DFT results

formula	space group	method	remark	result	measured
GaVO4 (gallium orthovanadate)	Fd-3m	AK13	-	hole conductivity effective mass (directional harmonic mean) 2.335 mₑ	-
Mg2Zn3S3Te2	R3m	AM05	-	hole conductivity effective mass (directional harmonic mean) 0.309 mₑ	-
BaAu2SnO2Se2	C2	r2SCAN	-	hole conductivity effective mass (directional harmonic mean) 0.910 mₑ	-
RuBiSe	P21/c	PBEsol	-	hole conductivity effective mass (directional harmonic mean) 0.532 mₑ; Hill shear modulus 73.24 GPa; VRH-averaged elastic modulus E 183.4 GPa; Poisson's ratio (Voigt–Reuss–Hill average) 0.252; polycrystalline longitudinal sound velocity 4.610 km/s	-
LaAlWO6	P312	r2SCAN	doubtful	hole conductivity effective mass (directional harmonic mean) 1.595 mₑ	-
Ti3Pt3GeSi2	Imm2	r2SCAN	-	hole conductivity effective mass (directional harmonic mean) 0.675 mₑ	-
GaBiS3	P21/m	r2SCAN+rVV10+SOC	-	hole conductivity effective mass (directional harmonic mean) 0.815 mₑ	-
B3PN2	Cmcm	rVV10	doubtful: the cells may differ in a second way, such as a distortion that only some of them made, so their differences needn't come from the stated change	hole conductivity effective mass (directional harmonic mean) 0.291 mₑ	-
Cu2MgSiSeSTe2	Cm	r2SCAN	doubtful	hole conductivity effective mass (directional harmonic mean) 0.418 mₑ	-
Hf2ZrSe4S2	Cm	r2SCAN	-	hole conductivity effective mass (directional harmonic mean) 0.740 mₑ; highest phonon frequency at q = 0 for the cell used in the calculation 339.0 cm⁻¹; formation energy referenced to the Cm phases of Hf2ZrS6 and Hf2ZrSe6 4.478 meV/atom	-
Hg2Tl4ClF3	C222	r2SCAN	-	hole conductivity effective mass (directional harmonic mean) 2.024 mₑ; highest phonon frequency at q = 0 for the cell used in the calculation 233.5 cm⁻¹	-
NaLuAs2O7	C2	r2SCAN+D3(BJ)	doubtful	hole conductivity effective mass (directional harmonic mean) 3.910 mₑ	-
KGaGe	P63/mmc	EV93	-	hole conductivity effective mass (directional harmonic mean) 0.072 mₑ	-
LaScCN2O2	P3m1	mBEEF	doubtful	hole conductivity effective mass (directional harmonic mean) 1.490 mₑ	-
KLiZrF6	P312	LDA	doubtful	hole conductivity effective mass (directional harmonic mean) 6.055 mₑ	-
Cu2MnGeS4	I-4	r2SCAN	-	hole conductivity effective mass (directional harmonic mean) 0.675 mₑ; highest phonon frequency at q = 0 for the cell used in the calculation 383.3 cm⁻¹; maximum local spin moment 4.261 μB	Cu2MnGeS4 (Pmn21): ordered moment 4.3 μB (for Mn, neutron diffraction)
SrTiN2	I-42d	PBEsol	-	hole conductivity effective mass (directional harmonic mean) 1.260 mₑ; elastic tensor component C11 232.2 GPa; elastic tensor component C12 73.58 GPa; elastic tensor component C13 85.57 GPa; elastic tensor component C33 89.78 GPa; elastic tensor component C44 53.80 GPa	-
BaSrPb2Sb2O	Imm2	v2-sregTM	-	hole conductivity effective mass (directional harmonic mean) 0.292 mₑ	-
CsAgC2	P4/mmm	PBEsol	doubtful	hole conductivity effective mass (directional harmonic mean) 0.825 mₑ	-
Hg3MgZn3Se7	P1	SOGGA	doubtful: the gap is so narrow that the bands may be inverted	hole conductivity effective mass (directional harmonic mean) 0.093 mₑ	-
In3GaTeSe3	Pm	PBEsol	doubtful: it relaxed to a cell whose proportions differ from the given one's by over 8%	hole conductivity effective mass (directional harmonic mean) 0.350 mₑ; Hill shear modulus 20.30 GPa; VRH-averaged elastic modulus E 50.78 GPa; highest phonon frequency at q = 0 for the cell used in the calculation 236.9 cm⁻¹; Poisson's ratio (Voigt–Reuss–Hill average) 0.251; polycrystalline longitudinal sound velocity 3.129 km/s	-
K2TeO4 (potassium tellurate(VI))	I4/mmm	r2SCAN	-	hole conductivity effective mass (directional harmonic mean) 2.209 mₑ	-
InGaB2N4	I-42m	vdW-DF2	-	hole conductivity effective mass (directional harmonic mean) 0.452 mₑ	-
LiGaSe2 (lithium gallium diselenide)	P-4m2	HSE06	doubtful	hole conductivity effective mass (directional harmonic mean) 0.508 mₑ	-
Al5P3As2	R3m	rSCAN	-	hole conductivity effective mass (directional harmonic mean) 0.328 mₑ	-
Mg5ZnS2Se2Te2	P1	r2SCAN+D4	-	hole conductivity effective mass (directional harmonic mean) 0.683 mₑ; formation energy referenced to the Cm phases of Zn3SSeTe and Mg3SSeTe 16.41 meV/atom	-
MgGa2SeS2Te	P1	PBEsol+D3(BJ)	doubtful	hole conductivity effective mass (directional harmonic mean) 0.415 mₑ	-
Rb2AgAlI6	Fm-3m	r2SCAN	doubtful	hole conductivity effective mass (directional harmonic mean) 0.822 mₑ	-
CaSrNF	R3m	r2SCAN	doubtful	hole conductivity effective mass (directional harmonic mean) 4.130 mₑ	-
InGa6P7	R3m	PBEsol	-	hole conductivity effective mass (directional harmonic mean) 0.297 mₑ; Hill shear modulus 48.56 GPa; VRH-averaged elastic modulus E 121.5 GPa; elastic tensor component C11 153.2 GPa; elastic tensor component C12 48.16 GPa	-
Sr5Mg3Ge4	P-43m	r2SCAN	doubtful	hole conductivity effective mass (directional harmonic mean) 1.451 mₑ	-
CsCP	R3m	HISS+SOC	doubtful	hole conductivity effective mass (directional harmonic mean) 2.159 mₑ	-